Calculations on Na2CdSiS2Se2 [Fmm2] with r²SCAN yield an E_f of -1.0 eV per atom.
Calculations on chalcopyrite CuGaSe2 (+1% biaxial strain in the (100) plane, other dimensions held) with r2SCAN+D4 yield an energy difference ΔE with respect to the unstrained lattice of 2.088 meV/atom and an avg. in-plane stress (+ = tension) of 1.516 GPa.
With r²SCAN, we obtain for intermetallic Fe5NiGa2 [I4/mmm] (remark: without LO-TO splitting) a highest optical phonon frequency at Γ of 307 cm⁻¹.
Calculations on ordered Ga0.4Al0.6P0.4Sb0.6 [R3m] (at 3 GPa) with HSE06 yield a cell volume per atom of 24 Å³ per atom.
Calculations on SnSiGe2 [P3m1] (at 1.5 GPa) with PBEsol yield a cell volume per atom of 24 Å³ per atom.
Calculations on chalcopyrite ZnGeAs2 [I-42d] with PET-OMat-S (machine-learned potential) yield an E_f of -0.2 eV per atom. Experiment gives it a formation enthalpy of -73.2 kJ/mol.
Calculations on BaSe2 [C2/m] with optPBE-vdW yield a cell volume per atom of 32 Å³ per atom. Experimentally, BaSe2 (C2/c) has a volume of 33.10 Å³/atom (diffraction).
With PBEsol, we obtain for the magnesium yttrium hafnium oxide MgY2HfO6 [R3] a bulk modulus B of 136 GPa.